Simulation summary

* GaNH<sub>2</sub>F<sub>2</sub> (space group Cc, monoclinic): r2SCAN electron band mass 0.47 m_0
* Ge<sub>2</sub>Ru<sub>3</sub>O<sub>10</sub> (space group Cmmm, orthorhombic): r2SCAN average volume per atom 10.1 Å³/atom
* Ta<sub>2</sub>Hf<sub>6</sub>BaSb<sub>4</sub>S<sub>24</sub> (space group P-31m, trigonal): r2SCAN average volume per atom 29.2 Å³/atom
* Al<sub>2</sub>S<sub>3</sub> (aluminum sulfide) (space group C2/m, monoclinic), (100)-oriented surface: r2SCAN surface energy per unit area 0.22 J/m²
* RhCd<sub>31</sub>Te<sub>24</sub>Se<sub>8</sub> (space group Cmm2, orthorhombic): r2SCAN+rVV10 formation energy -0.53 eV atom⁻¹
* KTeO3F (space group P21/c), (011) surface: r2SCAN+rVV10 (remark: perhaps lowered by a distortion) surface energy per unit area 0.31 J/m²
* NaLi2Hg2Zn7In3S15 (space group Cm): r2SCAN magnetic moment 0.00 μ_B/atom
* GaV<sub>3</sub>C (space group Cmcm, orthorhombic): r2SCAN average volume per atom 12.0 Å³/atom
* GdCe<sub>4</sub>Rb<sub>7</sub>S<sub>12</sub> (space group P2/m, monoclinic): r2SCAN+rVV10 mass density 4.01 g/cc, energy above the convex hull of competing phases 4 meV per atom, E<sub>coh</sub> per atom 4.65 eV atom⁻¹
* Bi<sub>3</sub>Ba<sub>8</sub>AsSe<sub>2</sub> (space group C2, monoclinic): r2SCAN formation energy -1.55 eV atom⁻¹
* CdBeTe2 (space group Pna21): r2SCAN+rVV10 mass density 5.63 g/cc, energy above the convex hull of competing phases 18 meV per atom, E<sub>coh</sub> per atom 3.03 eV atom⁻¹
* (110)-oriented PbFCl-type lanthanum fluorosulfide surface: r2SCAN surface energy per unit area 0.80 J/m²
* CuScSb (space group P-6m2, hexagonal): r2SCAN formation energy -0.62 eV atom⁻¹
* (10-14)-oriented Ti<sub>2</sub>CN surface (space group R-3m, rhombohedral), slab: large: RPBE energy of adsorption of OH (GGA-RPBE) -0.09 eV, relative adsorption energy E<sub>ad</sub>(Cl) − E<sub>ad</sub>(OH) at the RPBE level -0.63 eV
* Ta<sub>3</sub>Hf<sub>2</sub>KN<sub>6</sub> (space group P-6m2, hexagonal): r2SCAN mass density 11.92 g/cc, energy above the convex hull of competing phases 150 meV per atom, E<sub>coh</sub> per atom 6.85 eV atom⁻¹, DOS(E<sub>F</sub>) 0.13 per eV per atom
* AgVMoO5(TeO3) (space group P2_1/c): HSE06 calculated minimum direct band gap 3.94 eV
* WSi2N4 (space group R3m): evGW0 from r2SCAN evGW0 direct band gap 3.55 eV
* YTbSb<sub>2</sub> (space group P4/mmm, tetragonal), pH: 7: a Pourbaix diagram (r2SCAN+rVV10, with tabulated energies of ions and oxides) aqueous decomposition free energy ΔG<sub>pbx</sub> at 0 V and pH 7 1.65 eV atom⁻¹, dissolved plus gaseous atom fraction on an O- and H-free basis (pH = 7, E = 0 V) 50 %, Pilling–Bedworth ratio for the O-containing solids formed at pH 7 and 0 V 0.0
* NaSbS<sub>2</sub> (sodium antimony disulfide) (space group P1, triclinic): r2SCAN average volume per atom 24.8 Å³/atom; vs observed: NaSbS2 (P-1): volume = 23.95 Å³/atom (diffraction)
* (101)-oriented alpha-tetraarsenic tetrasulfide surface: r2SCAN+rVV10 surface energy per unit area 0.19 J/m²
* MnB4 (space group P21/c), no spin: r2SCAN formation energy -0.23 eV atom⁻¹
* (10-11)-oriented Sn<sub>3</sub>Ir<sub>8</sub>Ti<sub>13</sub>O<sub>3</sub> surface (space group R-3m, rhombohedral): r2SCAN surface energy per unit area 1.89 J/m²
* HfScCN (space group P4/nmm, tetragonal): r2SCAN magnetic moment 0.00 μ_B/atom
* (010)-oriented WLi<sub>4</sub>O<sub>5</sub> surface (space group P-1, triclinic): r2SCAN ionization potential (IP) 5.96 eV
* pyrite-type copper ditelluride: r2SCAN+D4 magnetic moment 0.00 μ_B/atom
* Cu<sub>4</sub>GeS<sub>2</sub>F<sub>4</sub> (space group P4/mnc, tetragonal): r2SCAN+rVV10 average volume per atom 17.6 Å³/atom
* ReW<sub>7</sub>Lu<sub>15</sub>PbO<sub>48</sub> (space group P1, triclinic): r2SCANh mass density 9.72 g/cc, energy above the convex hull of competing phases 11 meV per atom
* Sc16Pt7Ge8 (space group Pm): r2SCAN average volume per atom 19.6 Å³/atom
* Tl6Cd2Br3Cl7 (space group Pm): r2SCAN+rVV10 average volume per atom 28.5 Å³/atom
* In<sub>5</sub>Zn<sub>7</sub>N<sub>8</sub> (space group P3m1, trigonal): r2SCANh calculated minimum direct band gap 0.34 eV, mass density 6.08 g/cc, energy above the convex hull of competing phases 55 meV per atom
* NiCrP<sub>2</sub> (space group P6<sub>3</sub>/mmc, hexagonal): r2SCAN formation energy -0.43 eV atom⁻¹
* Zr3AlN (space group Pm-3m): r2SCAN average volume per atom 17.7 Å³/atom